Computed values

Calculations on TbBa₂SbO₆ (Fm-3m) with HSE06 yield a theoretical band gap of 4.38 eV. Calculations on a thin film exposing the (10-10) face of Sn₂Ga₃RhY₃ (slab thickness of about 12 Å, surface indexed in the ordered cell) with HSE12s yield a theoretical band gap of 0.00 eV. Calculations on Bi₄Rh(110) (P4/nbm) (19.9 Å thin film) with HSE06 yield a theoretical band gap of 0.00 eV. As measured, bulk Bi4Rh (hexagonal) has a band gap of 0 eV (a metal, no gap). Calculations on Sn₂In₂Ag₃ (C2/m) with PBEsol yield a theoretical band gap of 0.00 eV. With HSE06, we obtain for the (100) surface of Ru2NiCuAl4 (I4mm) (8.0 Å film) a theoretical band gap of 0.00 eV. With HSE06, we obtain for BiLi₂CsBr₆(11-20) (R-3) (6.9 Å thin film) a theoretical band gap of 4.02 eV. Calculations on a thin film exposing the (001) face of La₄GeSb (roughly 9 angstroms thick, using the ordered phase's crystallographic axes, outermost antimony atoms replaced by arsenic) with HSE06 yield a theoretical band gap of 0.00 eV. Calculations on AgSbS₂(100) (Pnma) (9.3 Å thin film) with HISS yield a theoretical band gap of 1.83 eV. In experiments on bulk AgSbS2 (miargyrite, monoclinic, Cc), the band gap is 1.72 eV (powder, diffuse reflectance spectroscopy). With HSE06, we obtain for the (010) surface of Ru2AgCu3 (Amm2) (7.5 Å film) a theoretical band gap of 0.00 eV. With HSE06, we obtain for a thin film exposing the (110) face of Al₂Co₃Mg (roughly 8 Å in thickness, outermost Al sites occupied by Tl) a theoretical band gap of 0.00 eV. Calculations on a (100) film of ZrNb2C2 (about 10 Å thick (on the ordered crystal's own axes), with Si for the outermost C) with HISS yield a theoretical band gap of 0.00 eV. With HSE06, we obtain for In2Sn2O7 (C2/m) a theoretical band gap of 2.93 eV.